crystal & symmetry & functional & formation energy [eV per atom] & measured \\
\hline
Cl6 Li2 Pb1 & R3 & r²SCAN+rVV10 & -1.4 & - \\
La1 Sb1 Te1 & I4/mmm & r²SCAN+rVV10 & -1.5 & - \\
Mg2 Sb2 Zn1 & P3m1 & r²SCAN+rVV10 & -0.3 & - \\
Al1 B3 Nb2 & P6/mmm & DFT-LDA & -0.3 & - \\
Pt5Sn2Bi4 & R-3m & DFT-LDA & -0.3 & - \\
Cl1 H1 & P6̄c2 & r²SCAN+D4 & -0.6 & - \\
NaSn2 & P6/mmm & r2SCAN meta-GGA & -0.2 & NaSn2 (C2/m): formation enthalpy -62.75 kJ/mol (298 K, acid solution calorimetry) \\
Ag1 Bi2 Y1 & P4/nmm & r2SCAN meta-GGA & -0.5 & - \\
Cl4 Nb1 O1 Rb1 & C2 & r²SCAN+rVV10 & -2.1 & - \\
Cd5 In2 Te8 & I4̄m2 & r²SCAN+rVV10 & -0.5 & - \\
antiperovskite Lu₃InN & - & DFT (PBEsol) & -1.1 & - \\
CsMoO3(IO3) & Pna21 & r2SCAN meta-GGA & -1.5 & - \\